HSE06 run on K2CdSiTe4 in C2 finished: calculated least direct gap = 2.38 eV
HSE06 run on Rb2PtTe2 in Immm finished: calculated least direct gap = 2.30 eV
HSE06 run on Hg2Sb4O5Br4 in C2 finished: calculated least direct gap = 3.15 eV
HSE06 run on YIO4 in P2/c finished: calculated least direct gap = 3.47 eV, calculated band gap with spin-orbit coupling = 3.29 eV, density = 5.86 g/cm³, energy above competing phases = 179 meV/atom
HSE06 run on Ba3GeO in R-3c finished: calculated least direct gap = 0.42 eV; vs observed: Ba3GeO (Pnma): optical gap = 0.58 eV (at an unstated temperature, by diffuse reflectance, on a polycrystal)
HSE06+D3 run on Y2O2Se in P-3m1 finished: calculated least direct gap = 3.46 eV, density = 5.76 g/cm³, energy above competing phases = -99 meV/atom
HSE06 run on CuHgTeI in R3m finished: calculated least direct gap = 0.95 eV
HSE06 run on CuRhO2 in P63/mmc finished: calculated least direct gap = 3.00 eV
HSE06 run on BiTaO4 in P2/c finished: calculated least direct gap = 3.97 eV; vs observed: BiTaO4 (P-1): band gap = 3.06 eV (powder, UV-vis diffuse reflectance)
HSE06 run on CsLuO2 in R3 finished: calculated least direct gap = 4.04 eV
r²SCAN+rVV10 run on K2Na2Se3S3 in P21 finished: calculated least direct gap = 1.42 eV
HSE06 run on MoP2H in R-3m finished: calculated least direct gap = 1.16 eV